1. TiHfCAs [P3m1, trigonal]: GGA-PBEsol V/N 14 Å³ per atom
2. LuCu2Si2 [I4/mmm]: GGA-PBEsol V/N 15 Å³ per atom
3. BeZn2S3 [P3m1]: PET-OMat-S+D3(BJ) (machine-learned potential) formation enthalpy -0.9 eV atom⁻¹
4. MgSnO2 [P-4m2]: MACE-MPA-0 (machine-learned potential) V/N 16 Å³ per atom
5. TiTaCN [P4/mmm, tetragonal]: GGA-PBEsol Debye temperature (elastic) 694.5 K
6. β-brass (ZnCu) [Pm-3m, cubic]: GGA-PBEsol elastic constant C44 98.79 GPa, directionally averaged bare plasma frequency 9.739 eV, orientationally averaged ρλ figure of merit 7.043 10⁻¹⁶ Ω m², polycrystalline Poisson's ratio ν (Hill average) 0.374; vs expt.: C44 82.4 GPa (bcc, single crystal, ordered), Poisson's ratio 0.356 (298 K, adiabatic, Hill average of single-crystal elastic constants, ultrasonic)
7. ZnSe (zinc selenide) [Fm-3m, cubic]: MACE-MPA-0 (machine-learned potential) V/N 19 Å³ per atom; vs expt.: ZnSe (F-43m): volume 22.76 Å³/atom (diffraction)
8. gahnite (zinc aluminate): LDA calculated band gap 4.2 eV